First-principles data

With PBEsol, we obtain for CdMgS2 (No. 8) an atomic volume of 23.5 Å3/atom.
With PET-MAD-S 1.6 (machine-learned potential), we obtain for Sc6Ge2N (No. 225) an atomic volume of 18.4 Å3/atom.
With r2SCAN, we obtain for Zr4Ca3SrO12 (No. 6) an atomic volume of 13.2 Å3/atom.
With PET-MAD-S 1.6+D3(BJ) (machine-learned potential), we obtain for Cd4Zn4Te3S5 (Cm) an atomic volume of 25.2 Å3/atom.
Calculations on rhombohedral perovskite NiLaO3 with r2SCAN yield an atomic volume of 11.3 Å3/atom. Measurements on it find a volume of 11.25 Å³/atom (diffraction).
Calculations on SnNbTa (No. 107) with r2SCAN yield an atomic volume of 19.0 Å3/atom.
With PBEsol, we obtain for SnAgFrCl2F4 (No. 5) an atomic volume of 25.3 Å3/atom.
Calculations on HgCdAsBr (No. 51) with r²SCAN+D3(BJ) yield an atomic volume of 30.6 Å3/atom.
Calculations on CaS2C2O6F6 (No. 148) with SevenNet-0+D3(BJ) (machine-learned potential) yield an atomic volume of 15.4 Å3/atom.
Calculations on RuCaSrH6 (No. 216) with PBEsol yield an atomic volume of 10.9 Å3/atom.
With r2SCAN, we obtain for Cd2Sn2P3Sb (C2) an atomic volume of 27.6 Å3/atom.
Calculations on ZnPb3STe3 (No. 38) with PET-OMAD-S (machine-learned potential) yield an atomic volume of 31.0 Å3/atom.